First-principles data

At the PBEsol level, cubic AgLu2Tl (Fm-3m, #225) (at 1.5 GPa) shows an a-axis lattice constant of 7.130 Å, a ρ_calc of 12.13 g/cm³, a nearest-neighbor distance averaged over all atoms of 3.088 Å, a shortest Tl–neighbor distance in the first coordination shell of 3.088 Å, a d_max from Tl to its first coordination shell of 3.088 Å and a (V − V0)/V0 of -1.819 %.

At the PBEsol level, rhombohedral CdPb3SSe3 (R3m, #160) (-2% biaxial strain in the (0001) plane) shows an a-axis lattice constant of 4.118 Å, a lattice parameter c of 41.91 Å, a ρ_calc of 8.117 g/cm³, a nearest-neighbor distance averaged over all atoms of 2.913 Å, a shortest Cd–neighbor distance in the first coordination shell of 2.827 Å and a d_max from Cd to its first coordination shell of 2.828 Å.

According to PBE+D3(BJ), β-CuSe has an a-axis lattice constant of 3.870 Å, a b of 7.040 Å, a lattice parameter c of 16.86 Å, a ρ_calc of 6.182 g/cm³, a nearest-neighbor distance averaged over all atoms of 2.346 Å and a shortest interatomic distance involving Cu of 2.281 Å. Experimentally, CuSe (klockmannite, P63/mmc) has a density of 6.122 g/cm³ (298 K, X-ray density).

According to r2SCAN, monoclinic CSi7 (Pm, #6) (-4.5% uniaxial strain along [100]) has an a-axis lattice constant of 5.763 Å, a b of 3.644 Å, a lattice parameter c of 6.381 Å, a ρ_calc of 2.585 g/cm³, a nearest-neighbor distance averaged over all atoms of 2.111 Å and a shortest C–neighbor distance in the first coordination shell of 1.896 Å.

At the PBEsol level, rhombohedral ordered In0.5Ga0.5P0.5Sb0.5 (R3m, #160) (-0.5% biaxial strain in the (0001) plane) shows an a-axis lattice constant of 4.207 Å, a lattice parameter c of 41.92 Å, a ρ_calc of 5.229 g/cm³, a nearest-neighbor distance averaged over all atoms of 2.512 Å, a shortest P–neighbor distance in the first coordination shell of 2.359 Å and a d_max from P to its first coordination shell of 2.567 Å.

At the PBEsol level, rhombohedral Li16N8OTa2 (R-3, #148) shows an a-axis lattice constant of 5.935 Å, a lattice parameter c of 25.26 Å, a ρ_calc of 3.885 g/cm³ and a nearest-neighbor distance averaged over all atoms of 1.997 Å.

According to PBEsol, tetragonal C2HfTa (P4/mmm, #123) has an a-axis lattice constant of 3.202 Å, a lattice parameter c of 4.516 Å, a ρ_calc of 13.76 g/cm³ and a nearest-neighbor distance averaged over all atoms of 2.258 Å. In experiments on Ta0.5Hf0.5C (alloy, rock salt, Fm-3m), the density is 13.6 g/cm³ (X-ray diffraction).

According to PBEsol, cubic CrNdO3 (Pm-3m, #221) has an a-axis lattice constant of 3.789 Å, a ρ_calc of 7.454 g/cm³ and a nearest-neighbor distance averaged over all atoms of 2.052 Å. In experiments on CrNdO3 (Pm-3m), a = 3.89 Å (diffraction). In experiments on CrNdO3 (perovskite, Pnma), the density is 7.088 g/cm³ (from unit-cell volume).

At the r2SCAN level, orthorhombic C2N3Nb6Si (Amm2, #38) (+0.8% uniaxial strain along [001]) shows an a-axis lattice constant of 5.973 Å, a b of 2.977 Å, a lattice parameter c of 16.42 Å, a ρ_calc of 7.413 g/cm³, a nearest-neighbor distance averaged over all atoms of 2.263 Å and a shortest C–neighbor distance in the first coordination shell of 2.224 Å.

According to PBE+U, Tl2FeO2 (Ibam) has an a-axis lattice constant of 7.344 Å, a b of 10.03 Å and a lattice parameter c of 5.959 Å.

According to r2SCAN, monoclinic ordered Hf0.5Ti0.5NbO4 (Pm, #6) (-1.2% uniaxial strain along [100]) has an a-axis lattice constant of 4.741 Å, a b of 3.044 Å, a lattice parameter c of 9.660 Å, a ρ_calc of 6.434 g/cm³, a nearest-neighbor distance averaged over all atoms of 1.992 Å and a shortest Ti–neighbor distance in the first coordination shell of 1.947 Å.

At the PBE level, tetragonal GePdRu (P4/nmm, #129) (-1.5% biaxial strain in the (001) plane) shows an a-axis lattice constant of 3.795 Å, a lattice parameter c of 6.471 Å, a ρ_calc of 9.985 g/cm³, a nearest-neighbor distance averaged over all atoms of 2.478 Å, a shortest Ge–neighbor distance in the first coordination shell of 2.457 Å and a d_max from Ge to its first coordination shell of 2.773 Å.

According to PBEsol, tetragonal ordered Ga0.875Al0.125P (P-4m2, #115) (+2.4% biaxial strain in the (001) plane) has an a-axis lattice constant of 3.942 Å, a lattice parameter c of 21.27 Å, a ρ_calc of 3.832 g/cm³, a nearest-neighbor distance averaged over all atoms of 2.377 Å, a shortest Ga–neighbor distance in the first coordination shell of 2.376 Å and a d_max from Ga to its first coordination shell of 2.380 Å.

According to PBEsol, tetragonal GaMn2NNi (P4/mmm, #123) has an a-axis lattice constant of 3.713 Å, a lattice parameter c of 3.821 Å, a ρ_calc of 7.951 g/cm³ and a nearest-neighbor distance averaged over all atoms of 2.021 Å.

At the PBEsol level, rhombohedral ordered Mg0.5Zn0.5S0.625Se0.375 (R3m, #160) (-2% biaxial strain in the (0001) plane) shows an a-axis lattice constant of 3.874 Å, a lattice parameter c of 79.35 Å, a ρ_calc of 3.652 g/cm³, a nearest-neighbor distance averaged over all atoms of 2.378 Å, a shortest S–neighbor distance in the first coordination shell of 2.307 Å and a d_max from S to its first coordination shell of 2.445 Å.

According to PBEsol, an isolated sheet of S3Sb2 has an a-axis lattice constant of 3.863 Å, a nearest-neighbor distance averaged over all atoms of 2.695 Å, a vertical height h between the lowest and highest atoms of 6.465 Å, a shortest Sb–neighbor distance in the first coordination shell of 2.653 Å and a d_max from Sb to its first coordination shell of 2.863 Å.

At the PBE level, FePt2Ni (P4/mmm) shows an a-axis lattice constant of 3.865 Å, a lattice parameter c of 3.691 Å, a ρ_calc of 15.20 g/cm³, a nearest-neighbor distance averaged over all atoms of 2.672 Å, a shortest Pt–neighbor distance in the first coordination shell of 2.672 Å and a d_max from Pt to its first coordination shell of 2.733 Å. When it is measured, a = 3.871, c = 3.635 Å (ferronickelplatinum) and the density is 15.39 g/cm³ (ferronickelplatinum).

At the PBEsol level, rhombohedral C5Hf4W (R-3m, #166) (+0.5% biaxial strain in the (0001) plane) shows an a-axis lattice constant of 3.229 Å, a lattice parameter c of 39.30 Å, a ρ_calc of 13.45 g/cm³, a nearest-neighbor distance averaged over all atoms of 2.265 Å, a shortest Hf–neighbor distance in the first coordination shell of 2.285 Å and a d_max from Hf to its first coordination shell of 2.305 Å.

According to PBEsol, HgZn4S3Se2 (Cm) (-1% biaxial strain in the (0001) plane) has an a-axis lattice constant of 6.714 Å, a b of 3.876 Å, a lattice parameter c of 16.53 Å, a ρ_calc of 5.580 g/cm³, a nearest-neighbor distance averaged over all atoms of 2.364 Å and a shortest Zn–neighbor distance in the first coordination shell of 2.309 Å.

According to PBEsol, antiperovskite Fe2NNi2 (P4/mmm, #123) has an a-axis lattice constant of 3.707 Å, a lattice parameter c of 3.692 Å, a ρ_calc of 7.955 g/cm³ and a nearest-neighbor distance averaged over all atoms of 2.003 Å.

According to PBE, monoclinic CdHg5Te6 (C2, #5) (+3% biaxial strain in the (001) plane) has an a-axis lattice constant of 22.66 Å, a b of 4.979 Å, a lattice parameter c of 7.851 Å, a ρ_calc of 7.396 g/cm³, a nearest-neighbor distance averaged over all atoms of 2.744 Å and a shortest Cd–neighbor distance in the first coordination shell of 2.841 Å.

At the LDA level, orthorhombic ordered Si0.5Ge0.25Sn0.25 (Pmm2, #25) (+2% biaxial strain in the (001) plane) shows an a-axis lattice constant of 4.104 Å, a b of 4.130 Å, a lattice parameter c of 5.635 Å, a ρ_calc of 4.303 g/cm³, a nearest-neighbor distance averaged over all atoms of 2.451 Å and a shortest Si–neighbor distance in the first coordination shell of 2.404 Å.

At the PBE+U level, Sr6Y2V4O15 (C2) shows an a-axis lattice constant of 17.30 Å, a b of 5.780 Å, a lattice parameter c of 8.230 Å and a lattice angle β of the conventional cell of 90.00 deg.

At the PBE level, hexagonal ordered Hf0.25Zr0.75N (P-6m2, #187) shows an a-axis lattice constant of 3.182 Å, a lattice parameter c of 10.97 Å, a ρ_calc of 8.773 g/cm³ and a nearest-neighbor distance averaged over all atoms of 2.287 Å.